Calculated properties

| Crystal | Space group | experimental value | Method | Volume per atom [Å³ per atom] |
|---|---|---|---|---|
| trigonal Sb$_2$Se | P$\bar{3}$m1 | - | r2SCAN+rVV10 | 29.0 |
| orthorhombic YSc$_3$ | Cmcm | - | DFT (PBEsol) | 25.4 |
| SnN2 | P-6m2 | - | r2SCAN meta-GGA | 11.9 |
| rhombohedral NbH | R$\bar{3}$m | - | r2SCAN+D4 | 10.8 |
| Cd2Ni3O8 | C2/m | - | r2SCAN+U+rVV10 | 10.6 |
| MnSb2S4 | R-3m | MnSb2S4 (Pnma): volume = 22.45 Å³/atom (diffraction) | r2SCAN+rVV10 | 22.3 |
| Sc4C3 | I-43d | - | HSE06 hybrid DFT | 13.3 |
| FeAlTiO5 | Cmc21 | - | r2SCAN+U | 10.8 |
| BeZr6Cl12 | P-1 | - | r2SCAN meta-GGA | 27.5 |
| ScHf3B8 | P6/mmm | - | r2SCAN meta-GGA | 9.9 |
| orthorhombic Ca$_3$LaSn$_4$ | Pmm2 | - | MS2 | 30.9 |
| triclinic Na$_2$ZnPbSn$_4$ | P1 | - | r2SCAN meta-GGA | 29.1 |